Simulation summary

monoclinic YV3O9 in P21/m, monoclinic
functional: DFT-HSE06
formation energy: -2.66 eV per atom

monoclinic CaSi7N10 in Pc, monoclinic
functional: the Bethe-Salpeter equation for an X-ray absorption spectrum (on r2SCAN's bands)
remark: at one of N's 10 sites
cross-section at the first peak of the N K edge by the Bethe-Salpeter equation: 1.51 Mb

SmCoGe in Pnma
functional: DFT-r2SCAN
density: 8.42 g/cm³
energy above competing phases: 59 meV/atom
states at Fermi level: 0.66 per eV per atom

monoclinic InAl3Te4 in Cm, monoclinic
functional: HSEsol
net magnetic moment: 0.00 μB per atom

rhombohedral B6P in R-3m, rhombohedral
functional: DFT-r2SCAN
bulk modulus: 207 GPa
experiment: bulk modulus = 192 GPa (rhombohedral, alpha-boron related, powder, 300 K, synchrotron X-ray diffraction in diamond anvil cell)

Y4P3S in I4/mmm
functional: r2SCAN+rVV10
width of the clear window above the lowest plasmon: 0.28 eV
width of the hyperbolic range of photon energy: 0.00 eV
chroma C*: 4
lightness L*: 61
redness a*: -2
yellowness b*: -3

trigonal TiVGaN in P-3m1, trigonal
functional: DFT-r2SCAN
formation energy: -1.09 eV per atom

Zr10RhSb5 in I422
functional: Ziman's formula (on r2SCAN's electron-phonon coupling, with PBEsol's spin-orbit correction)
rise of the phonon-limited resistivity with temperature at 300 K in r2SCAN, with any correction for spin-orbit coupling: 0.353 % per K

tetragonal ZrCd in P4/nmm, tetragonal
functional: phonons alone in r2SCAN, at 300 K
mean free path of electrons at 300 K in r2SCAN, with any correction for spin-orbit coupling: 6.9 nm
phonon-limited resistivity at 300 K in r2SCAN, with any correction for spin-orbit coupling: 28.49 μΩ cm

rhombohedral B6As in R-3m, rhombohedral
functional: Boltzmann equation in the hybrid HSE06
share of the lattice thermal conductivity that is tunnelling between modes at 300 K by the Boltzmann equation in HSE06: 0.00 %
ratio of the best direction's lattice thermal conductivity to the worst's at 300 K by the Boltzmann equation in HSE06: 1.23
lattice thermal conductivity in its worst direction at 300 K by the Boltzmann equation in HSE06: 132.22 W/(m K)
mean width of the phonons, as a share of their frequency, at 300 K by the Boltzmann equation in HSE06: 0.20 %
mean lattice thermal conductivity in HSE06 at 300 K: 152.9 W/(m K)
experiment: thermal conductivity = 120 W/(m K) (single crystal, 298 K)

hexagonal Sc5Si3 in P63/mcm, hexagonal
functional: linear response in r2SCAN
electron-phonon coupling λ: 0.28

tetragonal Ti4Fe in I4/m, tetragonal
functional: r2SCAN+rVV10
ratio of the second-greatest to the greatest of the three principal plasma energies: 0.66
share of sunlight that a flat surface absorbs: 42 %
transmittance of daylight through a film 10 nm thick: 20 %
plasmonic quality −ε1/ε2 at 633 nm: 0.00
reflectance at 633 nm: 56 %
contrast of the reflectance between polarisations at 633 nm: 2 points

ilinskite (NaCu5O2(SeO3)2Cl3)
functional: r2SCAN+U
calculated least direct gap: 1.64 eV

Sc5SnTe5 in C2/m
functional: r2SCAN+rVV10, with independent particles
film's extinction coefficient k at 365 nm: 1.86
film's refractive index n at 365 nm: 2.55

hexagonal Hf5Sn3 in P63/mcm, hexagonal, (10-12) facet
functional: r2SCAN+rVV10
work function: 4.20 eV

rhombohedral Sr7Sn(BO3)6 in R-3, rhombohedral
functional: DFT-r2SCAN
density: 4.34 g/cm³
energy above competing phases: -5 meV/atom
cohesive energy: 6.21 eV/atom